## monoclinic Ag2SiS3 in P21/c
DD-PBE0 results
calculated widest gap near the Fermi level: 2.615 eV
calculated gap between filled and empty levels: 2.615 eV

## orthorhombic ScAlTiO5 in Cmc21, S incorporated on the O sublattice (site 4 of 5), 1 in every 30 substituted
DD-RSH-CAM results
calculated widest gap near the Fermi level: 5.359 eV
calculated gap between filled and empty levels: 5.359 eV

## triclinic Bi2Te2S in P-1, Sb incorporated on the Bi sublattice (3-fold site), 1 in every 12 substituted
DFT-HSE06 results
calculated widest gap near the Fermi level: 0.810 eV
calculated gap between filled and empty levels: 0.810 eV
measured: undoped Bi2Te2S (R-3m): band gap 0.22 eV (polycrystal, from the Seebeck coefficient against temperature)

## tetragonal InGaPAs in P-4m2, Sb incorporated on the P sublattice (next to 4 In), 1 in every 8 substituted
GW (G0W0 from r2SCAN) results
calculated widest gap near the Fermi level: 1.113 eV
calculated gap between filled and empty levels: 1.113 eV

## orthorhombic Ga2AlAs3 in C2221
DFT-HSE06 results
calculated widest gap near the Fermi level: 1.829 eV
calculated gap between filled and empty levels: 1.829 eV

## monoclinic Lu2Si2O7 in P21/m, P incorporated on the O sublattice (site 5 of 5), 1 in every 28 substituted
DFT-HSE06 results
calculated widest gap near the Fermi level: 2.005 eV
calculated gap between filled and empty levels: 1.790 eV
net spin moment of the cell: 1 μB
largest spin moment on one atom: 0.356 μB
measured: undoped Lu2Si2O7 (C2/m): optical gap 7.15 eV (10 K, exciton peak in synchrotron VUV luminescence excitation)

## CaAsSe3 in P1, Sr substituting for Ca (next to 7 Se), 16.7% Sr
DFT-HSE06 results
calculated widest gap near the Fermi level: 1.940 eV
calculated gap between filled and empty levels: 1.940 eV

## rhombohedral Ga4Al3P3As4 in R3m
DFT-HSE06 results
calculated widest gap near the Fermi level: 1.988 eV
calculated gap between filled and empty levels: 1.988 eV

## triclinic Ga8P5As3 in P1, S incorporated on the As sublattice (site 3 of 3), 1 in every 6 substituted
vdW-DF-C09 results
calculated widest gap near the Fermi level: 1.108 eV
calculated gap between filled and empty levels: 0.000 eV

## CdZnTe2 in P3m1
GW (G0W0 from r2SCAN) results
calculated widest gap near the Fermi level: 1.714 eV
calculated gap between filled and empty levels: 1.714 eV

## GaAl7P4As4 in P1, neutral P vacancy (site 1 of 4), 32-atom cell
DFT-HSE06 results
calculated widest gap near the Fermi level: 0.839 eV
calculated gap between filled and empty levels: 0.000 eV

## monoclinic ZrCl2I2 in P2/c, S incorporated on the Cl sublattice, 1 in every 12 substituted
DD-r2SCANH results
remark: doubtful
calculated widest gap near the Fermi level: 2.225 eV

## tetragonal InAl4P5 in I-4m2, neutral Al-on-In antisite, calculated in a cell of 50 atoms
DFT (LDA) results
calculated widest gap near the Fermi level: 1.444 eV
calculated gap between filled and empty levels: 1.444 eV

## BaLaAgS3 in P21/m
DFT-HSE06 results
calculated widest gap near the Fermi level: 2.377 eV
calculated gap between filled and empty levels: 2.377 eV

## orthorhombic Ga2Al4AsSb5 in Pmm2
DFT-r2SCAN results
calculated widest gap near the Fermi level: 0.911 eV
calculated gap between filled and empty levels: 0.911 eV

## Cs2UO4 in I4/mmm, Nb substituting for U, 1 in 5
HLE16 results
calculated widest gap near the Fermi level: 1.107 eV
calculated gap between filled and empty levels: 0.000 eV

## monoclinic Bi2O2S in C2/c, Zr incorporated on the Bi sublattice, 1 in every 16 substituted
DFT-HSE06 results
calculated widest gap near the Fermi level: 2.025 eV
calculated gap between filled and empty levels: 0.000 eV

## triclinic Mo4SSe3Te4 in P1, neutral Se-on-Mo antisite (next to 2 S, 2 Se and 2 Te), calculated in a cell of 24 atoms
DFT-HSE06 results
calculated widest gap near the Fermi level: 0.283 eV
calculated gap between filled and empty levels: 0.200 eV

## monoclinic Cd4HgSeTe4 in Cm
PBE0-1/3 results
calculated widest gap near the Fermi level: 1.911 eV
calculated gap between filled and empty levels: 1.911 eV

## B-type Y2O3
SCAN results
calculated widest gap near the Fermi level: 4.562 eV
calculated gap between filled and empty levels: 4.562 eV
measured: Y2O3 (Ia-3): optical gap 5.61 eV (polycrystal, Tauc analysis of the UV absorption edge)

## monoclinic MgVO2 in C2/m, Y incorporated on the Mg sublattice, 1 in every 8 substituted
B3PW91 results
calculated widest gap near the Fermi level: 1.129 eV
calculated gap between filled and empty levels: 0.000 eV

## monoclinic TeSO4 in Cc
DFT-HSE06 results
calculated widest gap near the Fermi level: 4.305 eV
calculated gap between filled and empty levels: 4.305 eV

## tetragonal RbScF2Cl2 in P4/mmm, neutral Cl vacancy, calculated in a cell of 24 atoms
GW (G0W0 from r2SCAN) results
calculated widest gap near the Fermi level: 4.856 eV
calculated gap between filled and empty levels: 2.413 eV

## triclinic HfTi2O6 in P1, neutral O vacancy (site 1 of 6), calculated in a cell of 36 atoms
DFT-r2SCAN results
calculated widest gap near the Fermi level: 2.672 eV

## rhombohedral YCd2SbO6 in R3
DFT-r2SCAN results
calculated widest gap near the Fermi level: 2.496 eV
calculated gap between filled and empty levels: 2.496 eV

## FeSi-type RuSi in P213
B3PW91 results
calculated widest gap near the Fermi level: 1.300 eV
calculated gap between filled and empty levels: 1.300 eV
measured: band gap 0.26 eV (electrical transport)

## trigonal MgCd3Se4 in P3m1
DD-r2SCANH results
calculated widest gap near the Fermi level: 2.409 eV
calculated gap between filled and empty levels: 2.409 eV

## monoclinic Al3B5N5P3 in Cm, neutral Al vacancy (site 3 of 3), calculated in a cell of 32 atoms
r2SCAN+D3(BJ)-ATM results
remark: doubtful: the moment doesn't fit the electron count, so bands are partly filled on this k-mesh
calculated widest gap near the Fermi level: 0.735 eV
calculated gap between filled and empty levels: 0.000 eV

## CdHgC4N4Se4 in P1, Bi substituting for Se, 1 in 8
DSH results
calculated widest gap near the Fermi level: 2.809 eV
calculated gap between filled and empty levels: 2.809 eV
net spin moment of the cell: 1 μB
largest spin moment on one atom: 0.459 μB

## rock-salt NiO, Au incorporated on the Ni sublattice, 6.25% Au substitution
DFT-HSE06 results
remark: not the ground state
calculated widest gap near the Fermi level: 1.113 eV
calculated gap between filled and empty levels: 0.000 eV
net spin moment of the cell: 29 μB
largest spin moment on one atom: 1.748 μB
measured: undoped NiO (rocksalt (cubic), Fm-3m): band gap 4.0 eV

## monoclinic Zn3Mo2O9 in P21/m, S incorporated on the O sublattice (site 5 of 7), 1 in every 36 substituted
DFT-HSE06 results
calculated widest gap near the Fermi level: 4.067 eV
calculated gap between filled and empty levels: 4.067 eV

## monoclinic Zn2SeTe in Cm, S incorporated on the Te sublattice (site 2 of 3), 1 in every 9 substituted
DFT-HSE06 results
calculated widest gap near the Fermi level: 1.866 eV
calculated gap between filled and empty levels: 1.866 eV
measured: undoped ZnSe0.5Te0.5 (alloy, F-43m): band gap 2.3 eV